Calculated properties

Mg3Sb2 [P-3m1] by HSE06 + spin-orbit coupling → intrinsic thermopower at 300 K with a scattering rate proportional to the density of states 318 uV/K, intrinsic thermopower at 600 K with a scattering rate proportional to the density of states 134 uV/K, intrinsic thermopower at 900 K with a scattering rate proportional to the density of states 71 uV/K
Ac$_2$O$_3$ [P$\bar{3}$m1] by r²SCAN → atomic volume 18.3 A^3/atom; vs experiment: volume 18.16 Å³/atom (diffraction)
Mg$_7$Cu$_2$O$_9$ [P$\bar{1}$] by r2SCAN and HSE06 → wavenumber of the most intense infrared band 424 cm^-1, highest infrared intensity among the vibrational modes 1913 km/mol, sum of IR intensities 11100 km/mol, ω$_{LO}$,max 722 cm^-1
CsH$_3$P$_2$O$_7$·H$_2$O [P$\bar{1}$] by HSE06 → ε$_∞$ 2.24, refractive index n 1.50, refractive index anisotropy (Δn) 0.030, reflectance in the transparent region below the gap 0.040, α$_e$ 13.7 Å³ per formula unit
antiperovskite BiMg$_3$N, at T = 300 K by r²SCAN → median MFP of heat-carrying phonons 31 nm, median speed of heat-carrying phonons 2.8 km s⁻¹, median lifetime of heat-carrying phonons 13 ps
DyRbO$_2$ [R$\bar{3}$m], at T = 600 K by r²SCAN → median velocity of phonons carrying heat along the worst-conducting direction 1.7 km s⁻¹, median heat-carrier lifetime in the least thermally conductive direction 5.2 ps
CuTmAs$_2$ [P4/nmm] by r²SCAN → unscreened plasma frequency 5.4 eV, v$_F$,rms 1.09 ×10⁶ m/s, ħω_ln 12 meV, Allen–Dynes root-mean-square phonon frequency ω$_2$ 14 meV, λ⟨(ħω)²⟩ 94 meV², median phonon energy weighted by α²F(ω)/ω 13 meV
TiGe$_2$O$_6$ [C2/c], at T = 600 K by r²SCAN → phonon thermal conductivity (κ$_{ph}$) 1.9 W/m·K, lattice thermal conductivity κ$_l$ in the absence of isotopic disorder 1.9 W/m·K, polycrystalline lattice thermal conductivity (100 nm grain size) 1.8 W/m·K, lattice thermal diffusivity 0.64 mm²/s, constant-volume volumetric heat capacity ρc_v 2.89 MJ/(m³ K), heat-capacity-weighted anharmonic linewidth (% of frequency) 6.8
C₄H₅AgN₂ [P2₁/c], n-type carriers by HSE06 + spin-orbit coupling → S at carrier concentration 1e+18 cm⁻³ and T = 900 K -762 uV/K, S at carrier concentration 1e+19 cm⁻³ and T = 900 K -564 uV/K, S at carrier concentration 1e+20 cm⁻³ and T = 900 K -365 uV/K, S at carrier concentration 1e+21 cm⁻³ and T = 900 K -165 uV/K
BaAl(BO3)F2 [P-62c], at 300 K by r²SCAN → phonon thermal conductivity (κ$_{ph}$) 3.1 W/m·K, lattice thermal conductivity κ$_l$ in the absence of isotopic disorder 3.1 W/m·K, polycrystalline lattice thermal conductivity (100 nm grain size) 2.5 W/m·K, lattice thermal diffusivity 1.3 mm²/s, constant-volume volumetric heat capacity ρc_v 2.37 MJ/(m³ K), heat-capacity-weighted anharmonic linewidth (% of frequency) 2.2
Sn$_5$Rh$_6$B$_2$ [P$\bar{6}$2m], electron transport by HSE06 + spin-orbit coupling → maximum power factor per unit relaxation time (PF/τ) at 300 K 0.054 ×10¹⁰ W/(m K² s), maximum power factor per unit relaxation time (PF/τ) at 600 K 0.030 ×10¹⁰ W/(m K² s), maximum power factor per unit relaxation time (PF/τ) at 900 K 0.11 ×10¹⁰ W/(m K² s)
Ta$_2$Mn$_2$Mg$_2$O$_9$ [P$\bar{3}$c1], at T = 300 K by r2SCAN+U → median MFP of heat-carrying phonons 50 nm, median speed of heat-carrying phonons 3.1 km s⁻¹, median lifetime of heat-carrying phonons 12 ps
MgZnW2N4 [P-3m1] by r²SCAN → ω$_{LO}$,max 803 cm^-1
LaCaSrSbO$_6$ [Pc], at T = 300 K by r²SCAN → median MFP of heat-carrying phonons 54 nm, median speed of heat-carrying phonons 3.2 km s⁻¹, median lifetime of heat-carrying phonons 12 ps
Ga$_2$Ca$_3$As$_4$ [Pnnm] by r2SCAN + spin-orbit coupling (remark: The undoped crystal's own electrons and holes change the coefficient by 10 μV/K or more up to 10¹⁸ per cm³ at 600 K and up to 10¹⁹ at 900 K, and the second set's often at heavier doping and lower temperature too. Those values, of which some even have their sign reversed, hang on the gap, and on giving electrons and holes the same relaxation time. r2SCAN usually makes a gap too narrow. HSE06 gives these bands a gap of 0.77 eV) → relaxation-time-normalized electrical conductivity of the undoped crystal parallel to the a axis at 300 K 3.3e-05 ×10¹⁸ per Ω m s, relaxation-time-normalized electrical conductivity of the undoped crystal parallel to the a axis at 600 K 0.012 ×10¹⁸ per Ω m s, relaxation-time-normalized electrical conductivity of the undoped crystal parallel to the a axis at 900 K 0.12 ×10¹⁸ per Ω m s, undoped electrical conductivity over relaxation time along the b axis at 300 K 1.6e-05 ×10¹⁸ per Ω m s, undoped electrical conductivity over relaxation time along the b axis at 600 K 0.0080 ×10¹⁸ per Ω m s, undoped electrical conductivity over relaxation time along the b axis at 900 K 0.087 ×10¹⁸ per Ω m s
SrPdP$_2$O$_8$ [C2/c], at T = 300 K by r²SCAN → third-order anharmonic force in classically sampled thermal configurations as a percent of the harmonic force 14, percentage contribution of four-phonon processes to the scattering of heat-carrying phonons 12, off-diagonal contribution to lattice thermal conductivity in percent 12
rhombohedral perovskite AlBiO$_3$ by r²SCAN → r²SCAN-calculated energy gap at 300 K 2.96 eV
VTiAgO$_5$ [C2/c] by r2SCAN + spin-orbit coupling (remark: The undoped crystal's own electrons and holes change the coefficient by 10 μV/K or more up to 10¹⁸ per cm³ at 900 K, and the second set's often at heavier doping and lower temperature too. Those values hang on the gap, and on giving electrons and holes the same relaxation time. r2SCAN usually makes a gap too narrow. HSE06 gives these bands a gap of 2.74 eV; The holes are so heavy that they may hop rather than move in bands, which the calculation assumes) → thermopower S (undoped, best-conducting direction, 900 K) -799 uV/K, intrinsic Seebeck coefficient along the second most conductive axis at 900 K -557 uV/K, Seebeck coefficient S of the undoped material at 900 K along the principal axis of lowest conductivity -724 uV/K
Tl$_2$KRbO$_2$ [Cm], at T = 300 K by r²SCAN → a-axis κ$_{ph}$ within one 100 nm crystallite 0.58 W/m·K, lattice thermal conductivity κ$_L$ of an individual 100 nm crystallite along the b axis 2.2 W/m·K, c-axis κ$_{ph}$ within one 100 nm crystallite 1.0 W/m·K
half-Heusler CoTiSb by r²SCAN → one-dimensional rms displacement of Ti atoms at 298 K 0.066 Å, one-dimensional rms displacement of Co atoms at 298 K 0.063 Å, one-dimensional rms displacement of Sb atoms at 298 K 0.061 Å
VO [Pmmn], at T = 600 K by r2SCAN+U → frequency below which phonons contribute 50% of κ$_L$ in 100 nm grains 164 cm^-1, frequency below which phonons contribute 90% of κ$_L$ in 100 nm grains 275 cm^-1
BaSrTi2O6 [P4/mmm] by r²SCAN (remark: has imaginary modes; without LO-TO splitting) → ω$_{max}$(Γ) 721 cm^-1
TeSO$_4$ [Cc] by r²SCAN (remark: signs depend on the cell's orientation) → frequency-doubling coefficient d$_{11}$ 5.80 pm/V, frequency-doubling coefficient d$_{32}$ 4.77 pm/V, frequency-doubling coefficient d$_{31}$ 3.82 pm/V, frequency-doubling coefficient d$_{13}$ 3.73 pm/V, frequency-doubling coefficient d$_{12}$ -0.30 pm/V, frequency-doubling coefficient d$_{33}$ 0.10 pm/V
Ba2GeO4 [P21/m] by r²SCAN → mean onsite force constant of the barium atoms 99 N/m, mean onsite force constant of the germanium atoms 586 N/m, mean onsite force constant of the oxygen atoms 186 N/m